Calculated properties

Formula & Space group & Case & experiment & Functional & Remark & Mean atomic volume [Å³ per atom] \\
\hline
Na2AgCl3 & Immm & -1% biaxial strain in the (001) plane & - & PET-OMat-S+D3(BJ) (machine-learned potential) & - & 21.2 \\
rhombohedral BaLiCuSi & #160 & - & - & MS-B86bl & - & 22.5 \\
trigonal CaSc$_2$Te$_3$ & #164 & - & - & r2SCAN & - & 27.5 \\
ZnSe & - & +1.5% axial strain in the [111] direction & unstrained ZnSe (F-43m): volume 22.55 Å³/atom (diffraction) & PET-MAD-S 1.6 (machine-learned potential) & - & 22.9 \\
rhombohedral PbHg$_3$ZnS$_5$ & #160 & - & - & r2SCAN & - & 26.2 \\
tetragonal MgZr$_3$ & #139 & (001) in-plane biaxial strain of +1.5% & - & HSE06 & - & 22.8 \\
rhombohedral Mg$_2$Zn$_3$Al & #166 & (0001) in-plane biaxial strain of +0.8% & - & PBEsol & - & 16.8 \\
chalcopyrite AgAlS$_2$ & #122 & (001) in-plane biaxial strain of +1.2% & unstrained AgAlS2 (I-42d): volume 20.80 Å³/atom (diffraction) & r2SCAN & - & 21.3 \\
HfGeSe & P4/nmm & - & volume 18.61 Å³/atom (diffraction) & rev-vdW-DF2 & - & 19.1 \\
KPN2 & Fd-3m, No. 227 & - & - & HSE06 & - & 12.7 \\
In2Au3Sb5 & R3m & - & - & PBEsol & doubtful & 30.7 \\
triclinic InLiNa$_2$BrCl$_5$ & No. 1 & - & - & PET-MAD-S 1.6 (machine-learned potential) & - & 25.7 \\
trigonal Hf$_6$C & #162 & - & - & BEEF-vdW & - & 20.2 \\
Hf$_2$InC MAX phase & - & pressurized to 8 GPa & - & PET-MAD-S 1.6 (machine-learned potential) & - & 16.5 \\
Ba2NI & P63/mmc & at 0.5 GPa & - & CHGNet 0.3.0 (machine-learned potential) & - & 32.1 \\
tetragonal TaAl$_2$Cu & #123 & - & - & r2SCAN & - & 14.7 \\
rhombohedral TaW$_2$B$_6$ & #166 & - & - & PET-OMAD-S (machine-learned potential) & - & 8.8 \\
TiNiPtAl & F-43m & - & - & r2SCAN & - & 13.9 \\
BaSrCuO2Se & I4/mmm & - & - & HSE06 & - & 19.0 \\
monoclinic Ba$_4$Zn$_2$AsP$_3$ & #8 & - & - & r2SCAN & - & 29.2 \\
hexagonal PtAgGa$_6$ & #187 & - & - & PET-OMAD-S (machine-learned potential) & doubtful: it relaxed to a cell whose proportions differ from the given one's by over 8% & 16.6 \\
rhombohedral Na$_2$MgHgF$_6$ & #146 & +1% axial strain in the [1$\bar{1}$00] direction & - & LDA & - & 12.7 \\
tetragonal MnAlGe & #107 & - & MnAlGe (P4/nmm): volume 15.15 Å³/atom (diffraction) & BEEF-vdW & - & 13.2 \\
tetragonal CdHg$_2$ZnS$_4$ & #121 & - & - & PBEsol & - & 23.5 \\
YFe2SiP & I4mm & - & - & r²SCAN+rVV10 & - & 14.0 \\
orthorhombic Zr$_3$PdPt$_2$Zn$_3$In$_3$ & #44 & pressurized to 20 GPa & - & HSE06 & - & 16.0 \\
2H-SiC & #186 & - & volume 10.34 Å³/atom (diffraction) & PBEsol & - & 10.4 \\
monoclinic NaPSe$_3$ & #12 & - & - & HSE06 & - & 27.7 \\
tetragonal Cu$_2$InAuSn$_2$ & #115 & - & - & SevenNet-0 (machine-learned potential) & - & 21.0 \\
tetragonal NbVRu$_2$ & #123 & - & - & PBEsol & - & 14.4 \\
tetragonal PbO$_2$ & #87 & -4.5% axial strain in the [110] direction & unstrained PbO2 (P42/mnm): volume 13.88 Å³/atom (diffraction) & r2SCAN & - & 17.2 \\
rhombohedral Y$_2$AsTe & #166 & - & - & OFR2 & - & 26.2 \\